Computed values

Formula & Symmetry & System & Functional & Remark & Result & observed \\
\hline
tetragonal Fe$_{2}$CaPAs & I4mm & - & DFT-PBEsol & - & electronic density of states near the Fermi level (within about 0.2 eV) 0.470 states/eV per atom & - \\
monoclinic ZrNbMo$_{2}$ intermetallic & P2/m & - & DFT-PBEsol & - & unit-cell edge length a 2.876 Å; lattice constant b 4.445 Å; cell length c 5.399 Å; density 9.154 g/cm³; mean distance to the closest neighbouring atom 2.741 Å; β (conventional cell) 98.72 ° & - \\
WMo2 & Fmmm & - & EAM (force field) & - & volume per atom 15.8 Å^3/atom & - \\
orthorhombic WNb intermetallic & Cmmm & - & DFT-r2SCAN & - & volume per atom 16.8 Å^3/atom & - \\
germanium monosulfide & - & two-dimensional structure & PBE0@PBE & - & electron affinity 2.78 eV & - \\
Cd10SSe9 & Cm & +1.5% shear strain between [010] and [100] & Stillinger-Weber (force field) & - & total energy per atom referenced to zero strain 0.692 meV per atom; τ 0.505 GPa & - \\
monoclinic NiPd$_{3}$GeSi$_{3}$ & Pm & - & DFT-r2SCAN & - & electronic density of states near the Fermi level (within about 0.2 eV) 0.254 states/eV per atom & - \\
GeSiCSn & P3m1 & - & PET-OMat-S (machine-learned potential) & - & volume per atom 19.0 Å^3/atom & - \\
trigonal AlB$_{5}$N$_{6}$ & P3m1 & +2% uniaxial strain parallel to [1$\bar{1}$00] & DFT-PBE & - & volume per atom 6.8 Å^3/atom & - \\
zirconium diselenide & - & two-dimensional structure, in-plane uniaxial ε = +6%, ⊥ shortest lattice translation, other dimensions kept constant & DFT-r2SCAN & - & E$_{vac}$ − E$_{VBM}$ 5.94 eV & - \\
HfTeSe & P3m1 & - & rev-vdW-DF2 & - & volume per atom 27.4 Å^3/atom & - \\
wurtzite indium arsenide & - & - & DFT-HSE06 & - & calculated E$_{g}$ 0.19 eV & InAs (wurtzite, P63mc): band gap 0.48 eV (nanostructure, 10 K, polarized photocurrent spectroscopy) \\
tetragonal YInAlN$_{3}$ (yttrium indium aluminum nitride) & I4mm & - & DFT-PBEsol & - & calculated E$_{g}$ 1.00 eV & - \\
monoclinic ordered Sn$_{0.5}$Ge$_{0.5}$C & Cm & under biaxial strain of +1% in the (001) plane & TASK & - & m$_{e}$* 0.19 m₀ & - \\
rhombohedral InGa$_{3}$Al$_{2}$N$_{6}$ (indium gallium aluminum nitride) & R3 & biaxially strained by +3% in the (0001) plane, cell otherwise fixed & DFT (LDA) & - & orientationally averaged effective hole mass (harmonic average) 0.451 m₀ & - \\
trigonal CaCdSnH$_{2}$ (calcium cadmium tin hydride) & P3m1 & - & MACE-MPA-0 (machine-learned potential) & without LO-TO splitting & highest Γ-point phonon frequency 1256 1/cm & - \\
monoclinic AlSbP$_{2}$F$_{2}$ & P2/m & - & DFT-PBE & - & calculated E$_{g}$ 0.00 eV & - \\
monoclinic GaIn$_{3}$As$_{2}$Sb$_{2}$ & Cm & under biaxial strain of -1.2% in the (010) plane & PET-OMat-S (machine-learned potential) & - & volume per atom 30.9 Å^3/atom & - \\
GaVO4 & Cmmm & - & DFT-PBE & - & E$_{form}$ -2.01 eV per atom & - \\
tetragonal Rb$_{2}$HgF$_{4}$ (rubidium mercury fluoride) & I4/mmm & pressurized to 2 GPa & GLLB-SC & - & orientationally averaged effective hole mass (harmonic average) 0.882 m₀ & - \\
Mo3ReS8 (molybdenum rhenium sulfide) & Pmm2, orthorhombic & +1.5% uniaxial strain along [010] & GFN1-xTB (tight binding) & doubtful: it relaxed to a cell whose proportions differ from the given one's by over 8% & volume per atom 18.0 Å^3/atom & - \\
tetragonal Sc$_{6}$ZnInC$_{2}$ (scandium zinc indium carbide) & P4/mmm & - & DFT-PBEsol & - & E$_{form}$ -0.58 eV per atom & - \\
Mg2Cd2CaZnO6 & Cm & - & DFT-r2SCAN & without LO-TO splitting & highest Γ-point phonon frequency 593 1/cm & - \\
orthorhombic Ag$_{4}$In$_{2}$SnSb (silver indium tin antimonide) & Pmm2 & - & PBE+D3 & - & wavenumber of the lowest-lying optical phonon at the Brillouin zone centre (negative if imaginary) 25.20 1/cm & - \\
tetragonal palladium silicide & I4/mmm & - & DFT-PBE & - & density 8.469 g/cm³; mean distance to the closest neighbouring atom 2.486 Å; unit-cell edge length a 3.987 Å; cell length c 5.945 Å; average distance from the Pd site to its 10 nearest neighbors 2.717 Å & Pd2Si (hexagonal): density 9.462 g/cm³ (large cell with 96 formula units, X-ray density) \\
trigonal Cd$_{4}$SSe$_{2}$Te & P3m1 & under biaxial strain of -2% in the (0001) plane & DFT-PBEsol & - & strain component in the direction normal to (0001) 1.874 % & - \\
rhombohedral sodium gallate & R$\bar{3}$m & - & DFT-PBEsol & - & m$_{e}$* 0.30 m₀ & - \\
monoclinic YScGa$_{2}$O$_{6}$ (yttrium scandium gallium oxide) & P2$_{1}$/c & - & DFT (LDA) & - & m$_{e}$* 0.38 m₀ & - \\
ordered In$_{0.5}$Ga$_{0.5}$S & - & two-dimensional structure, both in-plane lattice constants changed by +1% & DFT-PBE & - & m$_{e}$* 0.22 m₀ & - \\
h-boron nitride & P6$_{3}$/mmc & - & rev-vdW-DF2 & - & calculated minimum direct band gap 3.521 eV & BN (hexagonal (layered), P63/mmc): smallest direct gap 6.42 eV (film, 300 K, photocurrent excitation spectroscopy) \\
hexagonal titanium disulfide & P6$_{3}$/mmc & pressurized to 4 GPa & DFT-PBE & - & N(E$_{F}$) 0.297 states/eV per atom & - \\
tin monoxide & - & two-dimensional structure, both in-plane lattice constants changed by +1.2% & DFT-r2SCAN & - & E$_{vac}$ − E$_{VBM}$ 5.73 eV & - \\